Computed values

At the WC level, delafossite CuScO2 (R-3m) shows a computed smallest valence-to-conduction band gap at the same k-point of 2.191 eV. In the lab, CuScO2 (R-3m) shows an optical gap of 3.88 eV (3-layer polytype, powder, UV-vis absorption spectra).
According to GW (G0W0@PBE), ZnSiN2 (zinc silicon nitride) (No. 156) has a computed smallest valence-to-conduction band gap at the same k-point of 2.026 eV.
According to DFT-PBE, BeZnSe2 (R3m) (+1% biaxial strain in the (0001) plane) has a computed smallest valence-to-conduction band gap at the same k-point of 2.336 eV.
According to DFT (LDA), ZnO (zinc(II) oxide) (No. 216) has a computed smallest valence-to-conduction band gap at the same k-point of 0.669 eV. Experiment gives it a band gap of 3.27 eV (zinc blende).
According to GW (G0W0@PBE), YPtSb (yttrium platinum antimonide) (No. 216) has a computed smallest valence-to-conduction band gap at the same k-point of 0.737 eV. In the lab, it shows a band gap of 0.16 eV (high-temperature resistivity).
At the HSE06@PBE level, InAlN2 (R-3m) shows a computed smallest valence-to-conduction band gap at the same k-point of 3.518 eV. Measurements on Al0.5In0.5N (alloy, wurtzite, P63mc) find an optical gap of 2.56 eV (film, sputtered on sapphire, degenerate n-type 10^20-10^21 cm-3, Burstein-Moss shifted).
At the DFT-HSE06 level, YGaN2 (No. 115) (at 2.5 GPa) shows a computed smallest valence-to-conduction band gap at the same k-point of 2.871 eV.
According to HSE06@PBE, BeZn2S2Se (No. 156) (+3% biaxial strain in the (0001) plane) has a computed smallest valence-to-conduction band gap at the same k-point of 3.073 eV.
At the DFT (LDA) level, CsLaS2 (No. 166) shows a computed smallest valence-to-conduction band gap at the same k-point of 2.401 eV.
According to DFT (LDA), defect chalcopyrite HgAl2Se4 has a computed smallest valence-to-conduction band gap at the same k-point of 1.497 eV.
According to PBE0@PBE, NaTlO2 (No. 166) has a computed smallest valence-to-conduction band gap at the same k-point of 2.540 eV.
At the GW (G0W0@PBE) level, CsCl (cesium chloride) (No. 225) (on the lattice of RbCl) shows a computed smallest valence-to-conduction band gap at the same k-point of 7.469 eV. Experiment gives unstrained CsCl (Pm-3m) a band gap of 8.3 eV.
According to DFT (LDA), 2H-SnS2 (P-3m1) (-0.8% biaxial strain in the (0001) plane) has a computed smallest valence-to-conduction band gap at the same k-point of 1.651 eV. Experiment gives unstrained SnS2 (P-3m1) a smallest direct gap of 2.88 eV (optical measurement).
According to HSE06@PBE, KO3Br (No. 160) (+2.4% biaxial strain in the (0001) plane) has a computed smallest valence-to-conduction band gap at the same k-point of 5.139 eV.
At the GW (G0W0@PBE) level, zinc blende aluminum arsenide shows a computed smallest valence-to-conduction band gap at the same k-point of 2.706 eV. In the lab, it shows a smallest direct gap of 2.95 eV (cubic).
At the DFT-HSE06 level, K3OI (Pm-3m) (at 4 GPa) shows a computed smallest valence-to-conduction band gap at the same k-point of 2.744 eV.
According to DFT-HSE06, c-boron phosphide (-1% uniaxial strain along [111]) has a computed smallest valence-to-conduction band gap at the same k-point of 4.250 eV. Experimentally, BP (F-43m) has a smallest direct gap of 4.25 eV (film, photo- and electroreflectance).
At the DFT-HSE06 level, TiPtSn (F-43m) (on the lattice of TiPtGe) shows a computed smallest valence-to-conduction band gap at the same k-point of 2.593 eV.
According to HSE06@PBE, tetragonal lithium metaborate (+1.5% biaxial strain in the (001) plane, other dimensions held) has a computed smallest valence-to-conduction band gap at the same k-point of 9.290 eV. Measurements on unstrained LiBO2 (P21/c) find an optical gap of 7.56 eV (vacuum-UV transmission cutoff).
At the HSE06@PBE level, Sr2NI (strontium nitride iodide) (No. 166) shows a computed smallest valence-to-conduction band gap at the same k-point of 3.014 eV.
According to rev-vdW-DF2, KLiTe (No. 129) (at 1 GPa) has a computed smallest valence-to-conduction band gap at the same k-point of 2.695 eV.
At the PBE+SOC level, zinc blende beryllium telluride (-0.5% uniaxial strain along [111]) shows a computed smallest valence-to-conduction band gap at the same k-point of 3.245 eV. Measurements on unstrained BeTe (F-43m) find a smallest direct gap of 4.1 eV (298 K).
At the DFT-PBEsol level, cubic perovskite potassium calcium fluoride shows a computed smallest valence-to-conduction band gap at the same k-point of 6.408 eV. Measurements on KCaF3 (Pnma) find a band gap of 10.86 eV.
According to DFT-PBE, BN (boron nitride) (No. 216) (at 4 GPa) has a computed smallest valence-to-conduction band gap at the same k-point of 8.771 eV. Experimentally, BN (hexagonal (h-BN), P63/mmc) has a smallest direct gap of 6.4 eV (film, 300 K, photocurrent spectroscopy).
At the DFT-PBE level, YAl2N3 (P-3m1) shows a computed smallest valence-to-conduction band gap at the same k-point of 1.432 eV.
According to DFT (LDA), cubic BAs (F-43m) (+4.5% uniaxial strain along [111], other dimensions held) has a computed smallest valence-to-conduction band gap at the same k-point of 2.589 eV. In experiments on unstrained BAs (zinc blende, F-43m), the smallest direct gap is 4.12 eV (300 K, spectroscopic ellipsometry).
At the DFT-HSE06 level, wurtzite CdSe (P63mc) (at 1 GPa) shows a computed smallest valence-to-conduction band gap at the same k-point of 1.356 eV. Experiment gives CdSe (P63mc) at ambient pressure a band gap of 1.8 eV (295 K).
At the BLYP level, rhombohedral perovskite lanthanum aluminum oxide (at 12 GPa) shows a computed smallest valence-to-conduction band gap at the same k-point of 3.961 eV. In experiments on LaAlO3 (perovskite, R-3c) at ambient pressure, the band gap is 5.6 eV.
According to r2SCAN+rVV10, tetragonal platinum monosulfide has a computed smallest valence-to-conduction band gap at the same k-point of 0.707 eV. As measured, PtS (P42/mmc) has an optical gap of 0.8 eV (tetragonal, B17, polycrystal).
At the PBE+D3(BJ) level, zinc blende gallium(III) phosphide shows a computed smallest valence-to-conduction band gap at the same k-point of 1.803 eV. In the lab, GaP (F-43m) shows a smallest direct gap of 2.78 eV (zincblende, 300 K, at zone centre).
At the HSE06@PBE level, argutite (germanium oxide) (+0.5% biaxial strain in the (001) plane) shows a computed smallest valence-to-conduction band gap at the same k-point of 3.354 eV. In the lab, unstrained GeO2 (rutile, P42/mnm) shows a band gap of 4.68 eV (10 K, optical absorption).
At the DFT-HSE06 level, VFeSb (F-43m) (at 4 GPa) shows a computed smallest valence-to-conduction band gap at the same k-point of 2.155 eV.